r2SCAN predicts that the (2 0 1) surface of PdInSn intermetallic (space group Cmce) has an E_vac − EF of 4.4 eV.
RPA on RPBE's orbitals, for r²SCAN's lowest face gives HfZn (space group Pm-3m) a surface energy in the random phase approximation of 2.05 J m⁻².
r2SCAN predicts that an interstitial carbon atom in RhPt5 intermetallic (space group P-3m1) has a binding energy for single-C insertion of -0.62 eV, a relaxation volume Ω_rel of an interstitial carbon atom of 8.5 Å3 and a change in total cell magnetisation on addition of one carbon atom of 12.25 μ_B.
r2SCAN predicts that scandium zirconium carbide (Sc3Zr6C8) (space group P1) has a largest site-resolved magnetic moment of 0.04 μ_B, a magnetization of 0.05 T and a magnitude of the spin polarization at the Fermi level of 34 %.
r2SCAN gives the (010) surface of NaLi3WO5 (space group P-1) an E_surf of 0.5 J m⁻².
r2SCAN predicts that the (010) surface of ZrIr (space group Cmcm) has an E_surf of 1.8 J m⁻².
When Bi2Al4O9 (Pbam) is measured, the bulk modulus is 122 GPa (synchrotron powder XRD in diamond anvil cell). PBEsol predicts that Bi2Al4O9 (space group Pbam) has a bulk modulus B0 of 113 GPa.
r2SCAN predicts that KBa7Sr7Gd(O2)16 (space group P1) has an average volume per atom of 16 Å³ per atom.
r²SCAN+D4 gives the (1 1 2) surface of scandium tantalum sulfide (Sc2TaS6) (space group P-31m) an E_surf of 0.2 J m⁻².
r2SCAN predicts that Bi3PtGe2O11 (space group P222) has a calculated VBM–CBM gap of 0.0 eV.
r2SCAN gives the (10-11) surface of ThFe3Hg2 intermetallic (space group P6/mmm) (remark: perhaps lowered by a distortion) an E_surf of 0.9 J m⁻².
r²SCAN+rVV10 predicts that Ca3LaCu3O6Cl2 (space group I4mm) has an area-averaged γ of the equilibrium crystal shape (ECS) of 0.61 J m⁻², a fractional area of the dominant set of symmetry-equivalent faces on the Wulff polyhedron of 62 %, an ECS flatness of 3.41, an elongation of the Wulff polyhedron of 1, a sphericity (Wulff construction) of 0.73 and a nanoparticle formation energy (size 5 nm) of -2.231 eV atom⁻¹.
r2SCAN predicts that the (1 0 0) surface of NiPd4Al intermetallic (space group Cmmm) has an E_vac − EF of 4.8 eV.
r²SCAN, from the Fermi surface gives Ta2IrAl3 intermetallic (space group Cmcm) an average plasma frequency of 2.09 eV.
r²SCAN+U predicts that the (0 1 0) surface of lanthanum nickel oxide (La4Ni3O9) (space group Cmc2_1) (on: anion) has an E_ads(H) on an anion of -0.35 eV.
r2SCAN gives dilithium tungstate (space group I4_1/amd) a net magnetization of 0.0 μ_B/atom.
a learned potential (on structures that it relaxed and DFT didn't) gives Fe2TiO4 (space group Fd-3m) (ion: H, by: interstitial, directions: 3) a 3D migration barrier of interstitial H (machine-learning potential) of 0.11 eV.
r²SCAN+rVV10 predicts that InSbO2F4 (space group C2/m) has an average volume per atom of 14 Å³ per atom.
r²SCAN+rVV10 predicts that Cs2S6O19 (space group P-1) has a ρ_calc of 2.98 g/cm³, a formation energy ΔEcp relative to the most competing phases of 15 meV per atom and a cohesive energy per atom of 4.21 eV atom⁻¹.
r²SCAN+rVV10 predicts that BPS3 (space group R-3) has a ρ_calc of 2.40 g/cm³, a formation energy ΔEcp relative to the most competing phases of -25 meV per atom and a cohesive energy per atom of 4.20 eV atom⁻¹.
r2SCAN gives the (0001) surface of Ti3PbC2 (space group P63/mmc) an E_surf of 1.3 J m⁻².
r²SCAN+U gives NiGa2O4 (space group Imma) a largest site-resolved magnetic moment of 1.69 μ_B, a magnetization of 0.00 T and an E(lowest non-FM order) − E(FM) of -6 meV per magnetic atom.
r²SCAN+rVV10 (on a learned potential's structures, which DFT didn't relax again where its forces were small, with any size correction from that potential's own relaxations) gives lead titanium oxide (Pb15TiO17) (space group Pmm2) an O vacancy migration barrier along the lowest-energy path of 0.36 eV.
r2SCAN predicts that the (0 1 0) surface of barium calcium hydride (BaCaH4) (space group Pnma) (remark: perhaps lowered by a distortion) has an E_surf of 0.3 J m⁻².